First-principles data

* Sc$_{2}$Au$_{2}$CuZnAl$_{2}$ (space group P$\bar{4}$m2): PBEsol elastic constant C33 134.9 GPa, elastic constant C44 63.26 GPa, Poisson's ratio (Hill average) 0.366, longitudinal speed of sound in a polycrystal 4.422 km/s, transverse speed of sound in a polycrystal 2.035 km/s, elastic Debye temperature 269.8 K
* TaP (space group I4$_{1}$md), +1.6% equibiaxial strain in (001): PBEsol (remark: without LO-TO splitting) highest zone-center phonon 404 cm-1 [measured: unstrained TaP (I41md): highest zone-centre phonon 411 cm⁻¹ (single crystal, Raman at room temperature)]
* Rh3Sb (space group P63/mmc): SevenNet-0 (machine-learned potential) elastic constant C11 254.0 GPa, elastic constant C12 163.2 GPa, elastic constant C13 145.4 GPa, elastic constant C33 207.6 GPa, elastic constant C44 -24.01 GPa
* delafossite CuAlO2 (space group R-3m): r2SCAN+D4 lowest optical phonon at the zone centre (negative if imaginary) 156.9 cm⁻¹, mean electronic relative permittivity 5.272, long-wavelength refractive index (mean over directions) 2.296, birefringence (extraordinary less ordinary index) -0.365 [measured: electronic permittivity 5.1 (single crystal, in the basal plane, fit to refractive-index dispersion from interference fringes)]
* LiTiPtAl (space group F-43m), on the lattice of LiTiPtGa: MS2 computed smallest direct gap 1.597 eV
* Zr6Ti4AgPd (space group I4/mmm): r²SCAN formation energy -0.09 eV/atom
* CaCd$_{2}$Al$_{2}$Se$_{6}$ (space group P1): r²SCAN lowest optical phonon at the zone centre (negative if imaginary) 39.95 cm⁻¹, mean electronic relative permittivity 5.154, long-wavelength refractive index (mean over directions) 2.270
* TiNb2CN2 (space group P-3m1): HSE06 (remark: without LO-TO splitting) highest zone-center phonon 683 cm-1
* AgNO$_{3}$ (space group R$\bar{3}$c): PBEsol volume 9.1 Å³/atom [measured: AgNO3 (Pbca): volume 12.97 Å³/atom (diffraction)]
* Nb$_{2}$CSb MAX phase: LDA density of states within about 0.2 eV of the Fermi level 0.554 states/eV per atom
* TiTaWAg (space group P4mm), in the TiTaWRu lattice: AM05 computed band gap 0.00 eV
* Pb2Sn2SSe3 (space group Pmm2), +1.5% uniaxial strain along [010], other dimensions held: r²SCAN (remark: without LO-TO splitting) highest zone-center phonon 196 cm-1